When InP (P63mc) is measured, the band gap is 1.42 eV (nanostructure, 300 K, photoluminescence). Within r2SCAN0, WZ indium(III) phosphide (under uniaxial strain of +0.75% in the [1-100] direction) is found to have a calculated direct band gap of 2.416 eV, an E(ε) − E(0) of 0.420 meV atom⁻¹ and a stress along the uniaxial loading direction (positive for tension) of 0.730 GPa.
Ag2Bi2O2SSe (P4mm) was studied in vdW-DF2, where its calculated direct band gap equals 0.526 eV.
Within AK13, Al<sub>5</sub>C<sub>3</sub>N (P6<sub>3</sub>mc, #186) (-1% equibiaxial strain in (0001)) is found to have a calculated direct band gap of 2.095 eV.
Within LDA, Ba<sub>4</sub>SeS<sub>2</sub>Te (Pmmm, #47) is found to have a calculated direct band gap of 1.646 eV.
Within M08-HX, SrCu<sub>2</sub>SiS<sub>3</sub>Se (P1, #1) (+0.8% equibiaxial strain in (001)) is found to have a calculated direct band gap of 5.106 eV.
HfSn<sub>3</sub>S<sub>3</sub>Se<sub>5</sub> (P3m1, #156) was studied in r2SCAN-L, where its calculated direct band gap equals 1.160 eV.
Within HSE06+D3, Cd2Ga2S5 (P-3m1) is found to have a calculated direct band gap of 1.455 eV.
Within r2SCAN, In<sub>2</sub>Al<sub>2</sub>NP<sub>3</sub> (Pmm2, #25) (under uniaxial strain of -1.5% in the [010] direction) is found to have a calculated direct band gap of 0.584 eV.
Within PBE0, Rb<sub>2</sub>CdCl<sub>2</sub>Br<sub>2</sub> (I4/mmm, #139) is found to have a calculated direct band gap of 4.974 eV, a G<sub>H</sub> of 7.79 GPa, a VRH Young's modulus of 20.42 GPa, a second-order elastic constant C<sub>11</sub> of 35.33 GPa, a second-order elastic constant C<sub>12</sub> of 8.79 GPa and a second-order elastic constant C<sub>13</sub> of 10.61 GPa.
When unstrained AlN (wurtzite, P63mc) is measured, the band gap is 6.0 eV (300 K). Within revTPSS, aluminum nitride (under uniaxial strain of -1% in the [0001] direction) is found to have a calculated direct band gap of 4.091 eV.
Within vdW-DF-cx, Cu<sub>2</sub>TlAlS<sub>3</sub>Se (P1, #1) (remark: doubtful: the gap is so narrow that the bands may be crossed or inverted) is found to have a calculated direct band gap of 0.133 eV.
NaAgHgSiTe<sub>4</sub> (I-4, #82) was studied in HISS, where its calculated direct band gap equals 1.887 eV.
AlB<sub>4</sub>N<sub>5</sub> (I-4, #82) (at a pressure of 2 GPa) was studied in DD-RSH-CAM, where its calculated direct band gap equals 6.935 eV.
SrLi2GeS2Se2 (C2) (+2% biaxial strain in the (001) plane) was studied in HSE06, where its calculated direct band gap equals 2.610 eV.
Sc<sub>2</sub>MoO<sub>6</sub> (I-42m, #121) was studied in vdW-DF-cx, where its calculated direct band gap equals 3.334 eV.
Within HSE06, SiSnO4 (P21/c) is found to have a calculated direct band gap of 4.055 eV.
In<sub>2</sub>AlP<sub>2</sub>As (P3m1, #156) was studied in rSCAN, where its calculated direct band gap equals 1.423 eV.
GaAlB3N5 (R3m) was studied in HSE06, where its calculated direct band gap equals 4.819 eV, its directional harmonic mean hole mass ⟨1/m<sub>h</sub>*⟩⁻¹ equals 0.912 m₀, its G<sub>H</sub> equals 175.0 GPa, its VRH Young's modulus equals 435.4 GPa, its second-order elastic constant C<sub>11</sub> equals 512.8 GPa and its second-order elastic constant C<sub>12</sub> equals 175.8 GPa.
Within SOGGA11, Cd<sub>2</sub>SrS<sub>3</sub> (Immm, #71) is found to have a calculated direct band gap of 1.448 eV.
Fr<sub>3</sub>Cs<sub>3</sub>H<sub>2</sub>Br<sub>4</sub> (C2/m, #12) was studied in PBEsol, where its calculated direct band gap equals 2.729 eV.
In experiments on GaSe (P63mc), the band gap is 2.3 eV (film, 3 layers, 77 K, scanning tunnelling spectroscopy). δ-GaSe (P63mc) (+2% uniaxial strain along [1-100]) was studied in rVV10, where its calculated direct band gap equals 0.166 eV.
Within r2SCAN, Cu2ZnGeTe4 (I-4) (+0.5% biaxial strain in the (110) plane) (remark: doubtful: the gap is so narrow that the bands may be crossed or inverted) is found to have a calculated direct band gap of 0.167 eV.
La<sub>2</sub>Pd<sub>2</sub>O<sub>5</sub> (P4<sub>2</sub>/m, #84) was studied in HSE06, where its calculated direct band gap equals 2.965 eV.
LiTiPtIn (F-43m, #216) was studied in HSEsol, where its calculated direct band gap equals 1.924 eV.
ZnAlBO<sub>4</sub> (I-4, #82) (-1.6% equibiaxial strain in (001)) was studied in HSE06, where its calculated direct band gap equals 6.484 eV.
Al4P3Sb (Amm2) (-1% uniaxial strain along [100]) was studied in HSE06, where its calculated direct band gap equals 1.037 eV.
Within PBEsol, Ag<sub>2</sub>ZrCl<sub>6</sub> (R-3, #148) (+2% equibiaxial strain in (0001)) is found to have a calculated direct band gap of 2.691 eV.
Within evGW0@r2SCAN, InGaAlAs<sub>3</sub> (C222<sub>1</sub>, #20) is found to have a calculated direct band gap of 1.564 eV.
Within SCAN+rVV10, CdZn2Se3 (P3m1) is found to have a calculated direct band gap of 1.204 eV.
calcium gallate (Cmcm, #63) was studied in PBEsol, where its calculated direct band gap equals 2.571 eV.
Within mBEEF, BeHg<sub>2</sub>Zn<sub>2</sub>Se<sub>5</sub> (I-4m2, #119) is found to have a calculated direct band gap of 0.922 eV.
Within r2SCAN, AgInCl₄ (I4̄) (at 6 GPa) is found to have a calculated direct band gap of 2.656 eV.